## KScF4 in I-4m2
LDA results
remark: doubtful; without LO-TO splitting
highest optical phonon frequency at Γ: 599 1/cm

## hexagonal close-packed Ag
GGA-PBEsol results
remark: doubtful
mean magnitude of the group velocity on the Fermi surface: 13.00 10⁵ m/s

## cubic KZnF₃, -0.75% [001] uniaxial strain
rSCAN results
remark: doubtful
hole eff. mass (directional harmonic avg.): 1.157 m_0

## Sn₂Pb₃Si₃ in Pm, biaxially strained by -2.4% in the (001) plane
GGA-PBE results
maximum first-shell Si–neighbour separation r_max: 2.767 Å
strain component in the direction normal to (001): 2.438 %

## WTa3N4 in P-3m1
PET-OMAD-S (machine-learned potential) results
modulus of rigidity (Hill average): 218.3 GPa
VRH Young's modulus: 537.3 GPa
C11: 579.8 GPa
C12: 201.7 GPa
C13: 172.2 GPa
C33: 754.0 GPa

## RbYCr₂O₆ in P4/mmm, alternating spin-up and spin-down (001) planes
HSE results
maximum local spin moment: 1.699 Bohr magnetons

## Zn₅SSe₂Te₂ in Imm2, -2.4% [100] uniaxial strain
Stillinger-Weber (force field) results
E_strained − E_unstrained: 4.801 meV per atom
uniaxial stress (tension positive): -2.609 GPa

## GeSi₂ in Imm2, external pressure of 2 GPa
GFN1-xTB (tight binding) results
lowest zone-centre optic mode frequency (negative when imaginary): 82.59 1/cm

## NbMo₂CrN₄ in P2/m, +2.25% [100] uniaxial strain
SCAN results
net spin moment: 0.0 μ_B/atom

## MnS in R3̄m, biaxially strained by -3.6% in the (0001) plane
GGA-PBEsol results
maximum local spin moment: 3.847 Bohr magnetons
E_strained − E_unstrained: 19.02 meV per atom
mean in-plane stress σ_∥ (positive = tensile): -4.892 GPa
experiment: unstrained MnS (α, Fm-3m): ordered moment = 5 μB (for Mn, 4.2 K)

## Hf2Ag in I4/mmm
SCAN results
calculated bandgap: 0.0 eV

## Mg2ZrSnO6 in I4/m
MACE-MPA-0+D3(BJ) (machine-learned potential) results
lowest zone-centre optic mode frequency (negative when imaginary): -283.6 1/cm

## MoSeTe, sheet
r²SCAN results
remark: doubtful
E_vac − E_VBM: 5.7 eV

## ordered Ta₀.₅Nb₀.₅C in P6̄m2
GGA-PBE results
average DOS within approximately ±0.2 eV of the Fermi level: 0.449 states/eV per atom

## FeScO₃ in R32, using the FeAlO₃ cell parameters
HSE results
maximum local spin moment: 0.877 Bohr magnetons
experiment: unstrained FeScO3 (R3c): ordered moment = 3.71 μB (for Fe, roughly, at 5 K)

## ordered Cd₀.₂₅Hg₀.₇₅Te in P4̄3m
GGA-PBEsol results
modulus of rigidity (Hill average): 13.99 GPa
VRH Young's modulus: 37.79 GPa
C11: 52.88 GPa
C12: 36.75 GPa
C44: 20.24 GPa
Poisson's ratio from the Hill-averaged bulk and shear moduli: 0.350

## Sr₂IrNiO₆ in I4/m, external pressure of 4 GPa
MACE-MPA-0 (machine-learned potential) results
volume per atom: 12 Å³ per atom

## ZrTaPd₂Si₄ in Pm
GGA-PBEsol results
volumetric mass density: 7.959 g/cm3
⟨d_NN⟩: 2.510 Å
lattice parameter along the a axis: 4.841 Å
b: 3.643 Å
unit-cell parameter c: 7.068 Å
β (conventional cell): 91.20 °

## ordered Cd₀.₅Zn₀.₅Te in R3m
LDA results
volume per atom: 30 Å³ per atom

## PbFCl-type ZrOS, -2% [110] uniaxial strain
PET-OMAD-S (machine-learned potential) results
remark: without LO-TO splitting
highest optical phonon frequency at Γ: 595 1/cm

## KTaO3 in Pm-3m, +1.6% biaxial strain in the (001) plane, other dimensions held
PBE0@PBE results
calculated bandgap: 4.5 eV
experiment: KTaO3 (Pm-3m): band gap = 3.5 eV (n-type)

## antifluorite Mg₂Sn in Fm3̄m
AM05 results
v_L (polycrystal): 4.839 km s⁻¹
isotropic aggregate V_S: 2.878 km s⁻¹
θ_D from elastic constants: 320.7 K
experiment: Debye temperature = 240 K

## ordered Ge₁.₅Si₀.₅C in P3m1, external pressure of 1 GPa
rVV10 results
relative volume change: -1.827 %

## Zr₅TiN₆ in C2/m
GGA-PBEsol results
volume per atom: 11 Å³ per atom